{"compound": "Sr2NbTiO6 (strontium niobium titanium oxide)", "space_group": "P4/mmm, No. 123", "method": "PBE", "N(E) within ~0.2 eV of EF [states/eV per atom]": 0.205}
{"compound": "InGa2Al3N6 (indium gallium aluminum nitride)", "space_group": "P31m, No. 157", "method": "PBE+D3", "volume [Å³/atom]": 12}
{"compound": "InBGe", "space_group": "P63/mmc, No. 194", "method": "PET-OMAD-S (machine-learned potential)", "volume [Å³/atom]": 19}
{"compound": "alpha-Co", "space_group": "P63/mmc, No. 194", "method": "PBEsol", "N(E) within ~0.2 eV of EF [states/eV per atom]": 0.848, "mean carrier speed at the Fermi energy [10⁵ m/s]": 3.742, "spin polarization ratio near the Fermi energy [%]": -61.11, "maximum site-projected spin moment [μ_B]": 1.564, "experiment": "ordered moment 1.71 μB (powder, for Co)"}
{"compound": "YAu intermetallic", "space_group": "Pm-3m, No. 221", "system": "with the lattice vectors of YCu", "method": "PBEsol", "calculated Eg [eV]": 0.0}
{"compound": "Ta2O5 (tantalum oxide)", "space_group": "Cmmm, No. 65", "method": "PBEsol", "remark": "doubtful", "electron band mass [m_e]": 0.40}
{"compound": "ordered PbHf0.5Ti0.5O3", "space_group": "R3m, No. 160", "method": "LDA", "orientationally averaged effective hole mass (harmonic average) [m_e]": 0.592}
{"compound": "LuNi2B2C", "space_group": "I4/mmm, No. 139", "system": "under uniaxial strain of +1.5% in the [110] direction, other dimensions fixed", "method": "rev-vdW-DF2", "N(E) within ~0.2 eV of EF [states/eV per atom]": 0.493}
{"compound": "LaPd2Ga3 intermetallic", "space_group": "P6/mmm, No. 191", "system": "+2.4% equibiaxial strain in (10-10)", "method": "PBE", "N(E) within ~0.2 eV of EF [states/eV per atom]": 0.407, "strain energy [meV per atom]": 11.63, "mean biaxial stress (tension positive) [GPa]": 3.974}
{"compound": "HfSi2C3", "space_group": "P3m1, No. 156", "method": "PBEsol", "volume [Å³/atom]": 12}
{"compound": "MgSnO3 (magnesium tin oxide)", "space_group": "R32, No. 155", "method": "SevenNet-l3i5 (machine-learned potential)", "volume [Å³/atom]": 12}
{"compound": "Sr2TiZrO6", "space_group": "P4/mmm", "system": "on the lattice of Sr2HfZrO6", "method": "PBEsol", "average nearest-neighbor distance [Å]": 2.178, "⟨dNN⟩ (Ti site, 6-fold coordination) [Å]": 2.023}